{"formula": "cubic SnO₂", "sg": "Pa3̄", "case": "point defect Y_{Sn}, 1 out of 8", "xc": "LDA", "theoretical largest energy gap near the Fermi level [eV]": 1.382, "theoretical ε(lowest unoccupied) − ε(highest occupied) [eV]": 0.000, "experimental value": "undoped SnO2 (rutile, P42/mnm): band gap 3.62 eV (298 K)"}
{"formula": "Ba3CaRu2O9", "sg": "P63/mmc", "case": "neutral Ru interstitial, 30-atom cell", "xc": "r²SCAN", "remark": "not the ground state", "theoretical largest energy gap near the Fermi level [eV]": 0.398, "theoretical ε(lowest unoccupied) − ε(highest occupied) [eV]": 0.398}
{"formula": "B20 RuGe", "sg": "P2₁3", "case": "point defect Sn_{Ge}, Sn doping level: 12.5%", "xc": "HSE03", "theoretical largest energy gap near the Fermi level [eV]": 0.408, "theoretical ε(lowest unoccupied) − ε(highest occupied) [eV]": 0.408, "experimental value": "undoped RuGe (B20 cubic, P213): band gap 0.15 eV (ceramic, electrical resistivity)"}
{"formula": "CrVO4-type InPO₄", "case": "point defect Pb_{In}, 1 out of 8", "xc": "PBE0", "theoretical largest energy gap near the Fermi level [eV]": 2.212, "theoretical ε(lowest unoccupied) − ε(highest occupied) [eV]": 1.710, "total magnetization of the cell [μB]": 1, "highest spin magnetic moment among all atomic sites [μB]": 0.340, "experimental value": "undoped InPO4 (orthorhombic, Cmcm): band gap 4.5 eV"}
{"formula": "tetragonal In₂Al₃Sb₅", "sg": "I4̄m2", "case": "point defect Te_{Sb} (site 2 of 3), 1 out of 15", "xc": "HSE", "theoretical largest energy gap near the Fermi level [eV]": 1.191, "theoretical ε(lowest unoccupied) − ε(highest occupied) [eV]": 0.000}
{"formula": "orthorhombic Ga₈PAs₅Sb₂", "sg": "Pmm2", "xc": "HSE", "theoretical largest energy gap near the Fermi level [eV]": 1.022, "theoretical ε(lowest unoccupied) − ε(highest occupied) [eV]": 1.022}
{"formula": "ST12 Ge", "xc": "LDA", "theoretical largest energy gap near the Fermi level [eV]": 0.326, "theoretical ε(lowest unoccupied) − ε(highest occupied) [eV]": 0.326}
{"formula": "Y2CrMnO6 (yttrium chromium manganese oxide)", "sg": "No. 14", "case": "neutral manganese-on-yttrium antisite defect, 40-atom cell", "xc": "HSE", "remark": "not the ground state; doubtful: the result may owe much to the strain of another method's geometry", "theoretical largest energy gap near the Fermi level [eV]": 0.495, "theoretical ε(lowest unoccupied) − ε(highest occupied) [eV]": 0.472}
{"formula": "RbPbSbCl6", "sg": "P312", "case": "neutral H interstitial, 27-atom cell", "xc": "GGA-PBEsol", "theoretical largest energy gap near the Fermi level [eV]": 1.541, "theoretical ε(lowest unoccupied) − ε(highest occupied) [eV]": 0.734}
{"formula": "HgIn4P4S", "sg": "R3m", "case": "Ga substituting for In (site 2 of 4), 1 in 16", "xc": "HSE", "theoretical largest energy gap near the Fermi level [eV]": 1.206, "theoretical ε(lowest unoccupied) − ε(highest occupied) [eV]": 1.206}
{"formula": "MgV₂O₂F₈", "case": "point defect Va_{F}[0] (site 2 of 3) in a sheet, calculated in a cell of 26 atoms", "xc": "r2SCAN+D3(BJ)-ATM", "theoretical largest energy gap near the Fermi level [eV]": 3.006, "theoretical ε(lowest unoccupied) − ε(highest occupied) [eV]": 0.099}
{"formula": "Sc2InAlN4", "sg": "Cmmm", "xc": "LDA", "theoretical largest energy gap near the Fermi level [eV]": 0.821, "theoretical ε(lowest unoccupied) − ε(highest occupied) [eV]": 0.821}
{"formula": "cubic Fr₂AgBiCl₆", "sg": "Fm3̄m", "case": "point defect Vac_{Cl}[0], calculated in a cell of 30 atoms", "xc": "HSE", "remark": "doubtful", "theoretical largest energy gap near the Fermi level [eV]": 1.242}
{"formula": "triclinic RhSi₃As₂", "sg": "P1", "case": "point defect Ir_{Rh} (site 1 of 2), 1 out of 6", "xc": "HSE", "theoretical largest energy gap near the Fermi level [eV]": 1.001, "theoretical ε(lowest unoccupied) − ε(highest occupied) [eV]": 1.001}
{"formula": "cubic KLi₃Ta₄O₁₂", "sg": "Im3̄", "case": "point defect W_{Ta}, 1 out of 8", "xc": "HSE", "theoretical largest energy gap near the Fermi level [eV]": 3.805, "theoretical ε(lowest unoccupied) − ε(highest occupied) [eV]": 0.000}
{"formula": "monoclinic SiO₂", "sg": "C2/c", "xc": "DD-RSH-CAM", "theoretical largest energy gap near the Fermi level [eV]": 10.93, "theoretical ε(lowest unoccupied) − ε(highest occupied) [eV]": 10.93, "experimental value": "SiO2 (amorphous, fused silica): band gap 8.9 eV"}